LiCdPO4 [No. 82] was studied in DFT-PBEsol, where its bulk modulus B equals 61 GPa. Within PET-OMat-S (machine-learned potential), Pt2AgZn [No. 123] is found to have a bulk modulus B of 160 GPa. Within SevenNet-0 (machine-learned potential), ordered Mg0.5Cd0.5O [No. 160] is found to have a bulk modulus B of 95 GPa. HfZrSn2As2 [No. 99] was studied in SevenNet-l3i5 (machine-learned potential), where its bulk modulus B equals 111 GPa. Mg4LaCd [No. 123] was studied in HISS, where its bulk modulus B equals 38 GPa. half-Heusler NaZnSb was studied in DFT (LDA), where its bulk modulus B equals 48 GPa. GaAl4As2P3 [I-4m2] was studied in DFT (r2SCAN), where its bulk modulus B equals 85 GPa. ordered BaSn0.5Ge0.5 [No. 38] was studied in hybrid DFT (HSE06), where its bulk modulus B equals 31 GPa. Within PET-MAD-S 1.6 (machine-learned potential), ordered InP0.6As0.4 [No. 160] is found to have a bulk modulus B of 61 GPa. MgTiRuIr [F-43m] was studied in hybrid DFT (HSE06), where its bulk modulus B equals 206 GPa. Cd4SnS5 [No. 139] was studied in DFT-PBEsol, where its bulk modulus B equals 77 GPa. V2ZnPd5 [I4/mmm] was studied in SevenNet-l3i5 (machine-learned potential), where its bulk modulus B equals 161 GPa. CrSi2 [No. 70] was studied in AM05, where its bulk modulus B equals 219 GPa. Experiment gives CrSi2 (P6222) a bulk modulus of 172 GPa (single crystal). Within DFT-PBEsol, Y2ScCu [No. 99] is found to have a bulk modulus B of 56 GPa. Nb2Hf2GeSi [P4mm] was studied in DFT-PBEsol, where its bulk modulus B equals 157 GPa. Within DFT-PBEsol, MgBe4SSe4 [No. 119] is found to have a bulk modulus B of 74 GPa. Within MACE-MPA-0 (machine-learned potential), CrRh2 [Immm] (remark: not the ground state) is found to have a bulk modulus B of 228 GPa. Within hybrid DFT (HSE06), Ta2Cr [No. 129] is found to have a bulk modulus B of 214 GPa. ZrTi2SSe5 [No. 156] was studied in HSE06+D3(BJ), where its bulk modulus B equals 45 GPa. Ba2AgCuP2 [No. 187] was studied in DFT-PBEsol, where its bulk modulus B equals 62 GPa. Sn3S2SeTe3 [No. 146] was studied in rVV10, where its bulk modulus B equals 29 GPa. Hg4Se3Te [P3m1] was studied in Stillinger-Weber (force field), where its bulk modulus B equals 48 GPa. Within MACE-MPA-0 (machine-learned potential), KLa2TaS4O2 [P-1] is found to have a bulk modulus B of 50 GPa. Au5Se [No. 189] was studied in DFT-PBEsol, where its bulk modulus B equals 150 GPa.